Calculated properties

## ThPt2B2C [I4/mmm]
r2SCAN meta-GGA results
formation enthalpy: -0.71 eV/atom

## orthorhombic Ba2CdBi2 [Ibam, No. 72]
r2SCAN+rVV10 results
G-modulus: 15 GPa
Young's modulus: 40 GPa

## orthorhombic Na5InO4 [Fmmm, No. 69], without spin polarization
r2SCAN meta-GGA results
ρ: 3.21 g cm⁻³
energy of cohesion: 3.31 eV/atom

## tetragonal Eu2H2ICl [P4/nmm, No. 129]
r2SCAN meta-GGA results
net spin moment: 2.33 μB per atom

## rhombohedral MgNiTi2O6 [R-3, No. 148]
r2SCAN+U results
V/N: 10.2 A^3/atom

## monoclinic Na3Mn2SbO6 [C2/m, No. 12]
HSE06 hybrid DFT results
calculated band gap: 2.69 eV

## perovskite MnVO3 [Pnma]
a study of an altermagnet's splitting in HSE06 (with r2SCAN+U's k-mesh correction) results
mean altermagnetic spin-splitting energy calculated with the HSE06 hybrid functional: 0.012 eV

## BaCuScS3 [Cmcm]
HSE06 hybrid DFT results
calculated band gap: 1.75 eV
experiment: band gap 2.06 eV (powder, diffuse reflection spectroscopy)

## tetragonal Cs2CoSiO4 [I-4, No. 82]
DFT (PBE) results
formation enthalpy: -1.82 eV/atom

## monoclinic LaY2C6 [C2/m, No. 12]
r2SCAN meta-GGA results
V/N: 14.9 A^3/atom

## Mn2FeO6 [P42/mnm]
r2SCAN+U results
remark: the magnetic order is undecided
net spin moment: 0.22 μB per atom

## monoclinic LiPO2F2 [C2/m, No. 12]
r2SCAN meta-GGA results
net spin moment: 0.00 μB per atom